DFT results

| Compound | Space group | Case | Method | Remark | Result | expt. |
|---|---|---|---|---|---|---|
| Cd3ZnSeTe3 | R3m | - | Stillinger-Weber (force field) | without LO-TO splitting | top optical phonon 287 cm⁻¹ | - |
| clinopyroxene MgGeO3 | C2/c | at 3 GPa | PET-MAD-S 1.6+D3(BJ) (machine-learned potential) | - | volume 10.5 Å³ per atom | MgGeO3 (C2/c) at ambient pressure: volume 10.88 Å³/atom (293 K, diffraction) |
| SiSe2 | P3121 | - | GGA-PBEsol | - | volume 24.7 Å³ per atom | SiSe2 (Ibam): volume 28.25 Å³/atom (diffraction) |
| Sc6BSnSi | P-6 | - | WC | - | density of states within about 0.2 eV of the Fermi level 1.532 states/eV per atom | - |
| cubic KO4Cl | F-43m | at 4.5 GPa | GGA-PBE | - | lattice constant a 7.195 Å; density 2.470 g/cm³; mean distance to the nearest neighbour 1.715 Å; shortest distance from Cl to its first shell of neighbours 1.457 Å; longest distance from Cl to its first shell of neighbours 1.457 Å; change in volume -16.18 % | KO4Cl (cubic, F-43m) at ambient pressure: a = 7.47 Å (high-temperature phase above 299.5 C), density 2.177 g/cm³ (613 K, X-ray density, X-ray powder diffraction) |
| trigonal calcium magnesium antimonide (CaMg2Sb2) | P-3m1 | - | SevenNet-l3i5 (machine-learned potential) | - | lowest optical phonon at the zone centre (negative if imaginary) 64.82 cm⁻¹ | - |
| trigonal HfSSe | P3m1 | -2.4% biaxial strain in the (0001) plane | MACE-MPA-0+D3(BJ) (machine-learned potential) | without LO-TO splitting | top optical phonon 324 cm⁻¹ | - |
| 4H-silicon carbide | P6_3mc | +1.5% biaxial strain in the (0001) plane | GGA-PBEsol | - | static permittivity 10.8 | SiC (4H, P63mc): static permittivity 10 (298 K, undoped) |
| hexagonal ZrSi2C3 | P6_3mc | - | GGA-PBEsol | - | calculated smallest direct gap 0.595 eV | - |
| ZnTe | F-43m | -1% biaxial strain in the (001) plane | PW91 | - | calculated smallest direct gap 1.045 eV | unstrained ZnTe (sphalerite, F-43m): band gap 2.25 eV (at Γ) |
| tetragonal magnesium zinc oxide (Mg2ZnO3) | I4/mmm | -1.6% biaxial strain in the (001) plane | optB88-vdW | - | hole mass (harmonic mean over directions) 0.854 m_e; energy relative to the unstrained cell 5.253 meV/atom; mean in-plane stress, positive in tension -5.638 GPa | - |
| tetragonal SnGeO2 | P4/nmm | - | rVV10 | - | volume 16.8 Å³ per atom | - |